Fe4Al3Si (P4/mmm, tetragonal), (110)-oriented surface, film thickness 4.0 Å | PBEsol+DMFT | largest lasting moment of a d shell in the paramagnet: 1.562 μB | largest instantaneous moment of a d shell: 2.177 μB | mass enhancement of the quasiparticles: 3.215
InGaAl2Sb4 (P-42m), neutral Sb interstitial, 32-atom cell | HSE06 hybrid DFT | density of states within about 0.4 eV of the Fermi level: 0.354 states/eV per atom
BaFe2P2O8 (R-3) | r2SCAN+rVV10 | formation energy: -2.44 eV/atom
Ba2CuO3 (Immm, orthorhombic), nitrogen substituting for oxygen (NO) (next to 2 Cu), 6.67% N doping | DFT (PBEsol) | density of states within about 0.4 eV of the Fermi level: 0.203 states/eV per atom
V4InC2Sb (P-6m2, hexagonal) | PET-OMAD-S (machine-learned potential) (remark: without LO-TO splitting) | highest zone-center phonon frequency: 678 cm-1
Ta2Rh2In, (001)-oriented film, ca. 8 Å thick, in the ordered crystal's own setting | PBEsol+SOC | density of states within about 0.2 eV of the Fermi level: 1.146 states/eV per atom
RbI3 (Pnma), (001) surface, 14.7 Å film | HISS (remark: doubtful: it includes the strain energy of another functional's geometry) | surface energy: 0.06 J/m2
ZrTiFe2 (P4/mmm) | OFR2 (remark: doubtful: the average over energy may be far from the value at the Fermi level itself, and can even change the other way) | density of states within about 0.4 eV of the Fermi level: 0.592 states/eV per atom
TiRuSi (Pnma, orthorhombic), neutral titanium on the silicon site (TiSi), periodic cell with 24 atoms | r2SCAN meta-GGA (remark: doubtful: the average over energy may be far from the value at the Fermi level itself, and can even change the other way) | density of states within about 0.4 eV of the Fermi level: 0.545 states/eV per atom
Ti7Ni3 (P63mc), (10-10) surface, 13.5 Å film | DFT (PBEsol) | calculated band gap: 0.00 eV
CsNa2P (Pmmn, orthorhombic), neutral hydrogen interstitial (H_i), 32-atom cell, chemical potentials of the pure elements | WC (remark: doubtful: it includes the strain energy of another functional's geometry) | formation energy: 0.27 eV
HfSn3O8 (Cm, monoclinic), neutral oxygen monovacancy (VO) (site 8 of 8), 36-atom cell, chemical potentials of the pure elements | HSE06 hybrid DFT | formation energy: 5.03 eV
NbCuTe2 (P2_1/m, monoclinic) | SevenNet-0 (machine-learned potential) | volume: 22.9 Å³/atom
Mg3La4Y (P4/mmm), (110) surface, 13.6 Å film | vdW-DF-cx | work function: 2.29 eV
LaPtRhGe2 (P4/nmm, tetragonal) | MACE-MPA-0 (machine-learned potential) | volume: 19.5 Å³/atom
16H polytype of CdI2 (P6_3mc, hexagonal), two-dimensional structure, layer count 1 | HSE12s | calculated smallest direct gap: 3.711 eV; vs measured: CdI2 (4-layer polytype, P-3m1): smallest direct gap = 3.6 eV (film, 150 nm, 295 K, optical absorption)
Na3LuCl6 (R3, rhombohedral), neutral sodium monovacancy (VNa) (site 2 of 3), periodic cell with 30 atoms | r2SCAN meta-GGA | calculated widest gap near the Fermi level: 6.093 eV | calculated gap between filled and empty levels: 0.000 eV
Cu2NiSnO4 (P2/m, monoclinic), zinc substituting for copper (ZnCu) (site 1 of 2), 1 in every 8 substituted | HSE06 hybrid DFT (remark: doubtful: the moment doesn't fit the electron count, so bands are partly filled on this k-mesh) | calculated widest gap near the Fermi level: 1.480 eV | calculated gap between filled and empty levels: 0.000 eV | net spin moment of the cell: 8 μB | largest spin moment on one atom: 1.738 μB
ZrV2WC2 (Pmma, orthorhombic) | PBEsol+DMFT | largest lasting moment of a d shell in the paramagnet: 0.173 μB | largest instantaneous moment of a d shell: 1.848 μB | mass enhancement of the quasiparticles: 1.205
Ag2Cr2SnS6 (C2/m), (010) surface, 10.7 Å film | PBEsol+DMFT | largest lasting moment of a d shell in the paramagnet: 3.117 μB | largest instantaneous moment of a d shell: 3.340 μB
GeSc2Te4 (I-4m2, tetragonal), (100)-oriented surface, film thickness 5.8 Å | rSCAN | ionization energy: 5.14 eV
Ge8Sn4SeSTe10 (Cm, monoclinic) | r2SCAN meta-GGA (remark: doubtful) | mean electron effective mass: 0.23 m_e
CaAg2GaS4 (I-42m, tetragonal), (100)-oriented surface, film thickness 10.2 Å | DFT (PBEsol) | surface energy: 0.44 J/m2
ScPd5S (P4/mmm, tetragonal), neutral scandium monovacancy (VSc), 28-atom cell, chemical potentials of the pure elements | HSE06 hybrid DFT (remark: doubtful: it includes the strain energy of another functional's geometry) | formation energy: 4.82 eV
Zr2VN3 (Immm), (010) surface, 4.5 Å film | DFT-LDA | net magnetic moment: 0.10 μB/atom
Cd2Zn2S3Se (R3m, rhombohedral) | Stillinger-Weber (force field) | elastic constant C44: 36.96 GPa | Poisson's ratio (Hill average): 0.265 | longitudinal speed of sound in a polycrystal: 5.084 km/s | transverse speed of sound in a polycrystal: 2.875 km/s | elastic Debye temperature: 334.4 K
CoAlGe (P4/nmm) | r2SCAN meta-GGA | lattice constant a: 3.924 Å | lattice constant c: 5.482 Å | density: 6.239 g/cm³ | mean distance to the nearest neighbour: 2.450 Å | shortest distance between two atoms: 2.441 Å
gamma-TiAl, antimony substituting for titanium (SbTi), 1 in every 16 substituted | HSE12+SOC | density of states within about 0.4 eV of the Fermi level: 0.460 states/eV per atom
BaCaPb (P4/nmm, tetragonal), (101)-oriented surface, film thickness 4.4 Å | r2SCAN meta-GGA | mean distance to the nearest neighbour: 3.354 Å | distance between the film's outermost nuclei: 3.131 Å | shortest distance between two atoms: 3.245 Å
MgTe (Pmmn, orthorhombic), (010)-oriented surface, film thickness 21.0 Å | r2SCAN meta-GGA | ionization energy: 5.99 eV
HfMoSi (P-62m, hexagonal) | BLYP | calculated band gap: 0.00 eV
LaInZnTe3 (P21/m) | DFT (PBEsol) | volume: 33.4 Å³/atom